Computed values

DFT (PBE) predicts that hexagonal tungsten carbide [P-6m2, No. 187] (-1% biaxial strain in the (0001) plane) (remark: without LO-TO splitting) has a maximum zone-center phonon frequency (no LO-TO splitting) of 615 cm-1.
non-SCC DFTB (tight binding) predicts that w-BN [P63mc] (remark: without LO-TO splitting) has a maximum zone-center phonon frequency (no LO-TO splitting) of 962 cm-1. Measurements on BN (hexagonal, AA' stacking, P63/mmc) find a highest zone-centre phonon of 1367 cm⁻¹ (infrared spectroscopy).
GFN1-xTB (tight binding) gives trigonal In6NAs5 [P3m1, No. 156] (remark: without LO-TO splitting) a maximum zone-center phonon frequency (no LO-TO splitting) of 434 cm-1.
DFT (PBE) gives K2NiF4-type barium orthoplumbate (+1.8% shear strain between [001] and [110]) (remark: without LO-TO splitting) a maximum zone-center phonon frequency (no LO-TO splitting) of 519 cm-1.
DFT-LDA gives a sheet of MoReS4 (+1% biaxial strain in its plane) (remark: without LO-TO splitting) a maximum zone-center phonon frequency (no LO-TO splitting) of 421 cm-1.
rev-vdW-DF2 predicts that SrO [P4/nmm] (remark: without LO-TO splitting) has a maximum zone-center phonon frequency (no LO-TO splitting) of 375 cm-1. When SrO (Fm-3m) is measured, the highest zone-centre phonon is 224 cm⁻¹.
SevenNet-l3i5+D3(BJ) (machine-learned potential) predicts that rhombohedral ordered Mg0.5Cd0.5SnO3 [R3, No. 146] (remark: without LO-TO splitting) has a maximum zone-center phonon frequency (no LO-TO splitting) of 615 cm-1.
DFT (PBEsol) predicts that hexagonal tungsten mononitride [P63mc, No. 186] (remark: without LO-TO splitting) has a maximum zone-center phonon frequency (no LO-TO splitting) of 737 cm-1.
PET-OMat-S+D3(BJ) (machine-learned potential) gives hexagonal WSi2 [P6422] (remark: without LO-TO splitting) a maximum zone-center phonon frequency (no LO-TO splitting) of 435 cm-1. As measured, WSi2 (I4/mmm) has a highest zone-centre phonon of 450 cm⁻¹ (film, Raman scattering).
PET-OMat-S (machine-learned potential) gives orthorhombic ordered NiGe0.5Si0.5 [Pmn21, No. 31] (remark: without LO-TO splitting) a maximum zone-center phonon frequency (no LO-TO splitting) of 384 cm-1.
PET-OMAD-S (machine-learned potential) gives chalcopyrite ZnSiSb2 (remark: without LO-TO splitting) a maximum zone-center phonon frequency (no LO-TO splitting) of 336 cm-1.
PET-OMat-S (machine-learned potential) gives trigonal Sn2Fe6Ti3C [P-3m1, No. 164] (remark: without LO-TO splitting) a maximum zone-center phonon frequency (no LO-TO splitting) of 410 cm-1.
MACE-MPA-0 (machine-learned potential) gives cubic Co4NbMo [F-43m, No. 216] (remark: without LO-TO splitting) a maximum zone-center phonon frequency (no LO-TO splitting) of 292 cm-1.
PET-OMAD-S (machine-learned potential) predicts that Sc3BAlN5 [Cm] (remark: without LO-TO splitting) has a maximum zone-center phonon frequency (no LO-TO splitting) of 1136 cm-1.
rigid-ion Morse (force field) predicts that tetragonal Sn3Ti2O10 [P42/mnm, No. 136] (remark: without LO-TO splitting) has a maximum zone-center phonon frequency (no LO-TO splitting) of 872 cm-1.
DFT (PBE) predicts that rock-salt magnesium sulphide [Fm-3m, No. 225] (+1.5% biaxial strain in the (001) plane) (remark: without LO-TO splitting) has a maximum zone-center phonon frequency (no LO-TO splitting) of 250 cm-1. As measured, unstrained MgS (Fm-3m) has a highest zone-centre phonon of 240 cm⁻¹ (infrared spectroscopy).